First-principles data

DFT (LDA) run on MnCoP (Pnma) finished: net magnetic moment = 0.99 μB per atom [lab value: net moment = 1.01 μB/atom (from the magnetisation)]
DFT-PBEsol run on BaTaAsO₂ (P4/mmm) finished: lowest optical phonon at the zone centre (negative if imaginary) = -199.8 cm⁻¹
DFT (LDA) run on MnZnSe₂ (C2/m), -2% biaxial strain in the (001) plane finished: net magnetic moment = 0.00 μB per atom
DFT-PBEsol run on SnBi (I4̄m2), +3.6% biaxial strain in the (100) plane, other dimensions held finished: density of states within about 0.2 eV of the Fermi level = 0.580 states/eV per atom, mean Fermi velocity = 10.38 10⁵ m/s, energy relative to the unstrained cell = 25.34 meV/atom, mean in-plane stress, positive in tension = 3.381 GPa
DFT-PBEsol run on Ga₂Al₂PSb₃ (Pm) finished: lowest optical phonon at the zone centre (negative if imaginary) = 38.14 cm⁻¹
DFT-PBEsol run on Ga₈PAs₆Sb (Pmm2), +1% biaxial strain in the (001) plane (remark: doubtful: the gap is so narrow that the bands may be inverted) finished: mean electron effective mass = 0.02 electron masses
DFT (LDA) run on AlB₅N₆ (P6̄2m) finished: computed smallest direct gap = 3.694 eV
DFT-PBE run on CoNi₂Si₆ (P3̄m1), +0.75% biaxial strain in the (0001) plane finished: strain normal to the (0001) plane = -0.351 %
DFT-PBE run on BiSbO₄ (I4₁/a), at 5 GPa finished: computed band gap = 2.25 eV
MEAM (force field) run on MnFe2Ni3 (Pmma) finished: lowest optical phonon at the zone centre (negative if imaginary) = -71.68 cm⁻¹
DFT-PBE run on rock-salt ZrN (Fm3̄m) finished: density of states within about 0.2 eV of the Fermi level = 0.335 states/eV per atom, mean Fermi velocity = 10.20 10⁵ m/s, shear modulus (Hill average) = 151.5 GPa, Young's modulus (Hill average) = 378.1 GPa, elastic constant C11 = 533.6 GPa, elastic constant C12 = 107.8 GPa [lab value: shear modulus = 159 GPa (NaCl type), Young's modulus = 510 GPa (fcc), C11 = 471 GPa (rock salt), C12 = 88 GPa (rock salt)]
DFT-r2SCAN run on HfZr3O8 (Cmmm) finished: density = 6.291 g/cm³, mean distance to the nearest neighbour = 2.091 Å, lattice constant a = 6.864 Å, lattice constant b = 6.872 Å, lattice constant c = 6.493 Å, mean distance from the Zr site to its 6 nearest neighbours = 2.107 Å
revPBE run on Zr₃MoC₄ (C2/m), +4.5% uniaxial strain along [001] finished: density of states within about 0.2 eV of the Fermi level = 0.366 states/eV per atom
MACE-MPA-0 (machine-learned potential) run on Co₃BiO₈ (R3̄m) finished: volume = 12.0 Å³ per atom
DFT-PBE run on Cu2AlSb (Pmn21), +3% uniaxial strain along [001] finished: computed band gap = 0.00 eV
DFT-r2SCAN run on Si₂SeCTe₅ (P3m1), at 2 GPa (remark: doubtful) finished: density of states within about 0.2 eV of the Fermi level = 0.157 states/eV per atom